DFT results

monoclinic BaAg<sub>2</sub>SnSe<sub>2</sub>S<sub>2</sub> in C2 was studied in r²SCAN+rVV10, where its wavenumber shift per unit pressure of the highest-lying mode equals 6.4 cm-1/GPa, its −∂ln ν/∂ln V for the topmost phonon mode equals 0.70, its lowest Grüneisen parameter among modes from 50 cm-1 upward equals 0.2 and its elastic bulk modulus equals 37 GPa.
tetragonal BeAl<sub>2</sub>SiN<sub>4</sub> in I-42m was studied in DFT (r2SCAN), where its wavenumber shift per unit pressure of the highest-lying mode equals 3.6 cm-1/GPa, its −∂ln ν/∂ln V for the topmost phonon mode equals 0.97, its lowest Grüneisen parameter among modes from 50 cm-1 upward equals 0.12 and its elastic bulk modulus equals 219 GPa.
Within r²SCAN+rVV10, monoclinic silicon monoarsenide in C2/m is found to have a wavenumber shift per unit pressure of the highest-lying mode of 4.3 cm-1/GPa, a −∂ln ν/∂ln V for the topmost phonon mode of 0.19, a lowest Grüneisen parameter among modes from 50 cm-1 upward of -0.7 and an elastic bulk modulus of 23 GPa.
trigonal YAgP<sub>2</sub>Se<sub>6</sub> in P-31c was studied in r²SCAN+rVV10, where its wavenumber shift per unit pressure of the highest-lying mode equals 1.8 cm-1/GPa, its −∂ln ν/∂ln V for the topmost phonon mode equals 0.09, its lowest Grüneisen parameter among modes from 50 cm-1 upward equals -0.1 and its elastic bulk modulus equals 23 GPa.
gamma-trigermanium tetranitride was studied in DFT (r2SCAN), where its wavenumber shift per unit pressure of the highest-lying mode equals 5.4 cm-1/GPa, its −∂ln ν/∂ln V for the topmost phonon mode equals 1.58, its lowest Grüneisen parameter among modes from 50 cm-1 upward equals 0.88 and its elastic bulk modulus equals 247 GPa. When it is measured, the bulk modulus is 295 GPa (powder, high-pressure equation of state).
Within r²SCAN+rVV10, orthorhombic Ba<sub>2</sub>BiSb<sub>2</sub> in Immm is found to have a wavenumber shift per unit pressure of the highest-lying mode of 6.8 cm-1/GPa, a −∂ln ν/∂ln V for the topmost phonon mode of 2.10, a lowest Grüneisen parameter among modes from 50 cm-1 upward of -1.4 and an elastic bulk modulus of 40 GPa.
orthorhombic Y<sub>2</sub>ScSbO<sub>7</sub> in Imma was studied in DFT (r2SCAN), where its wavenumber shift per unit pressure of the highest-lying mode equals 5.1 cm-1/GPa, its −∂ln ν/∂ln V for the topmost phonon mode equals 1.12, its lowest Grüneisen parameter among modes from 50 cm-1 upward equals 0.3 and its elastic bulk modulus equals 179 GPa.
Mn2VGa in Fm-3m was studied in DFT (r2SCAN), where its wavenumber shift per unit pressure of the highest-lying mode equals 3.3 cm-1/GPa, its −∂ln ν/∂ln V for the topmost phonon mode equals 1.37, its lowest Grüneisen parameter among modes from 50 cm-1 upward equals 1.37 and its elastic bulk modulus equals 103 GPa.
Within DFT (r2SCAN), CsCl-type ScCu is found to have a wavenumber shift per unit pressure of the highest-lying mode of 3.8 cm-1/GPa, a −∂ln ν/∂ln V for the topmost phonon mode of 1.87, a lowest Grüneisen parameter among modes from 50 cm-1 upward of 1.87 and an elastic bulk modulus of 96 GPa.
triclinic ordered Mn<sub>2</sub>Ga<sub>0.5</sub>Al<sub>0.5</sub> in P-1 was studied in DFT (r2SCAN), where its wavenumber shift per unit pressure of the highest-lying mode equals 5.2 cm-1/GPa, its −∂ln ν/∂ln V for the topmost phonon mode equals 1.37, its lowest Grüneisen parameter among modes from 50 cm-1 upward equals 1.1 and its elastic bulk modulus equals 84 GPa.
hR24-tungsten triboride was studied in DFT (r2SCAN), where its wavenumber shift per unit pressure of the highest-lying mode equals 5.2 cm-1/GPa, its −∂ln ν/∂ln V for the topmost phonon mode equals 1.59, its lowest Grüneisen parameter among modes from 50 cm-1 upward equals 0.12 and its elastic bulk modulus equals 298 GPa.
B2 ruthenium monoaluminide was studied in DFT (r2SCAN), where its wavenumber shift per unit pressure of the highest-lying mode equals 2.8 cm-1/GPa, its −∂ln ν/∂ln V for the topmost phonon mode equals 1.94, its lowest Grüneisen parameter among modes from 50 cm-1 upward equals 1.94 and its elastic bulk modulus equals 221 GPa. As measured, it has a bulk modulus of 208 GPa.
Within DFT (r2SCAN), rhombohedral CaGe(BO<sub>3</sub>)<sub>2</sub> in R-3 is found to have a wavenumber shift per unit pressure of the highest-lying mode of 5.0 cm-1/GPa, a −∂ln ν/∂ln V for the topmost phonon mode of 0.53, a lowest Grüneisen parameter among modes from 50 cm-1 upward of -0.11 and an elastic bulk modulus of 134 GPa.
hexagonal zinc monosulfide in P6<sub>3</sub>mc was studied in DFT (r2SCAN), where its wavenumber shift per unit pressure of the highest-lying mode equals 4.8 cm-1/GPa, its −∂ln ν/∂ln V for the topmost phonon mode equals 1.11, its lowest Grüneisen parameter among modes from 50 cm-1 upward equals -1.1 and its elastic bulk modulus equals 79 GPa. In the lab, ZnS (cubic ZnS type, F-43m) shows a bulk modulus of 76 GPa (mean cation polyhedral modulus, equals crystal's by symmetry).
CuRh2O4 in I41/amd was studied in DFT (r2SCAN), where its wavenumber shift per unit pressure of the highest-lying mode equals 5.5 cm-1/GPa, its −∂ln ν/∂ln V for the topmost phonon mode equals 1.57, its lowest Grüneisen parameter among modes from 50 cm-1 upward equals -0.12 and its elastic bulk modulus equals 163 GPa.
Within DFT (r2SCAN), MgP4 in P21/c is found to have a wavenumber shift per unit pressure of the highest-lying mode of 4.4 cm-1/GPa, a −∂ln ν/∂ln V for the topmost phonon mode of 0.56, a lowest Grüneisen parameter among modes from 50 cm-1 upward of 0.32 and an elastic bulk modulus of 63 GPa.
monoclinic LiSr<sub>2</sub>ReN<sub>4</sub> in P2<sub>1</sub>/m was studied in DFT (r2SCAN), where its wavenumber shift per unit pressure of the highest-lying mode equals 5.0 cm-1/GPa, its −∂ln ν/∂ln V for the topmost phonon mode equals 0.43, its lowest Grüneisen parameter among modes from 50 cm-1 upward equals 0.12 and its elastic bulk modulus equals 82 GPa.
hexagonal SrPtAs in P6<sub>3</sub>/mmc was studied in DFT (r2SCAN), where its wavenumber shift per unit pressure of the highest-lying mode equals 4.6 cm-1/GPa, its −∂ln ν/∂ln V for the topmost phonon mode equals 1.64, its lowest Grüneisen parameter among modes from 50 cm-1 upward equals 0.7 and its elastic bulk modulus equals 75 GPa.
Within r²SCAN+rVV10, 1T-hafnium(IV) telluride is found to have a wavenumber shift per unit pressure of the highest-lying mode of 3.6 cm-1/GPa, a −∂ln ν/∂ln V for the topmost phonon mode of 0.49, a lowest Grüneisen parameter among modes from 50 cm-1 upward of 0.4 and an elastic bulk modulus of 25 GPa.
Within DFT (r2SCAN), CaCo2Ga3 in Cmcm is found to have a wavenumber shift per unit pressure of the highest-lying mode of 5.9 cm-1/GPa, a −∂ln ν/∂ln V for the topmost phonon mode of 1.81, a lowest Grüneisen parameter among modes from 50 cm-1 upward of 0.3 and an elastic bulk modulus of 91 GPa.
Within DFT (r2SCAN), tetragonal gadolinium sulfofluoride in P4/nmm is found to have a wavenumber shift per unit pressure of the highest-lying mode of 4.4 cm-1/GPa, a −∂ln ν/∂ln V for the topmost phonon mode of 1.35, a lowest Grüneisen parameter among modes from 50 cm-1 upward of 1.35 and an elastic bulk modulus of 111 GPa.
Within DFT (r2SCAN), TaGe in P213 is found to have a wavenumber shift per unit pressure of the highest-lying mode of 2.3 cm-1/GPa, a −∂ln ν/∂ln V for the topmost phonon mode of 1.56, a lowest Grüneisen parameter among modes from 50 cm-1 upward of 1.1 and an elastic bulk modulus of 188 GPa.
Within DFT (r2SCAN), CaCu3Ti4O12 in Im-3 is found to have a wavenumber shift per unit pressure of the highest-lying mode of 4.7 cm-1/GPa, a −∂ln ν/∂ln V for the topmost phonon mode of 1.45, a lowest Grüneisen parameter among modes from 50 cm-1 upward of 0.31 and an elastic bulk modulus of 228 GPa. In experiments on it, the bulk modulus is 212 GPa (powder, energy-dispersive X-ray diffraction to 46 GPa at room temperature).
double perovskite Sr<sub>2</sub>MnMoO<sub>6</sub> in P2<sub>1</sub>/c was studied in r²SCAN+U, where its wavenumber shift per unit pressure of the highest-lying mode equals 3.5 cm-1/GPa, its −∂ln ν/∂ln V for the topmost phonon mode equals 0.63, its lowest Grüneisen parameter among modes from 50 cm-1 upward equals -0.08 and its elastic bulk modulus equals 136 GPa.
Within DFT (r2SCAN), hexagonal Hf<sub>3</sub>Cu<sub>4</sub>Ge<sub>2</sub> in P-62m is found to have a wavenumber shift per unit pressure of the highest-lying mode of 2.8 cm-1/GPa, a −∂ln ν/∂ln V for the topmost phonon mode of 1.75, a lowest Grüneisen parameter among modes from 50 cm-1 upward of 1.55 and an elastic bulk modulus of 154 GPa.
tetragonal ferrous aluminate in I4<sub>1</sub>/amd was studied in r²SCAN+U, where its wavenumber shift per unit pressure of the highest-lying mode equals 4.5 cm-1/GPa, its −∂ln ν/∂ln V for the topmost phonon mode equals 1.18, its lowest Grüneisen parameter among modes from 50 cm-1 upward equals 0.03 and its elastic bulk modulus equals 206 GPa. Experimentally, FeAl2O4 (hercinite, Fd-3m) has a bulk modulus of 210.3 GPa (adiabatic).
Within DFT (r2SCAN), cubic Ti<sub>3</sub>NiAl<sub>2</sub>N in Fd-3m is found to have a wavenumber shift per unit pressure of the highest-lying mode of 4.7 cm-1/GPa, a −∂ln ν/∂ln V for the topmost phonon mode of 1.51, a lowest Grüneisen parameter among modes from 50 cm-1 upward of 0.93 and an elastic bulk modulus of 176 GPa.
BaSrSiSe4 in P21/m was studied in r²SCAN+rVV10, where its wavenumber shift per unit pressure of the highest-lying mode equals 4.0 cm-1/GPa, its −∂ln ν/∂ln V for the topmost phonon mode equals 0.31, its lowest Grüneisen parameter among modes from 50 cm-1 upward equals 0.2 and its elastic bulk modulus equals 34 GPa.
tysonite lanthanum(III) fluoride in P-3c1 was studied in DFT (r2SCAN), where its wavenumber shift per unit pressure of the highest-lying mode equals 5.3 cm-1/GPa, its −∂ln ν/∂ln V for the topmost phonon mode equals 1.38, its lowest Grüneisen parameter among modes from 50 cm-1 upward equals 0.0 and its elastic bulk modulus equals 113 GPa. Experiment gives it a bulk modulus of 100 GPa.
Within DFT (r2SCAN), chalcopyrite BeSiP<sub>2</sub> is found to have a wavenumber shift per unit pressure of the highest-lying mode of 8.4 cm-1/GPa, a −∂ln ν/∂ln V for the topmost phonon mode of 1.40, a lowest Grüneisen parameter among modes from 50 cm-1 upward of -0.69 and an elastic bulk modulus of 100 GPa.
Within DFT (r2SCAN), CrB-type calcium monosilicide is found to have a wavenumber shift per unit pressure of the highest-lying mode of 8.5 cm-1/GPa, a −∂ln ν/∂ln V for the topmost phonon mode of 1.26, a lowest Grüneisen parameter among modes from 50 cm-1 upward of 1.03 and an elastic bulk modulus of 57 GPa.
Within DFT (r2SCAN), ε-niobium(III) nitride in P6<sub>3</sub>/mmc is found to have a wavenumber shift per unit pressure of the highest-lying mode of 2.6 cm-1/GPa, a −∂ln ν/∂ln V for the topmost phonon mode of 1.53, a lowest Grüneisen parameter among modes from 50 cm-1 upward of 1.53 and an elastic bulk modulus of 312 GPa. In experiments on NbN (hexagonal epsilon-NbN, P63/mmc), the bulk modulus is 373.3 GPa (ceramic, 300 K, ultrasonic interferometry).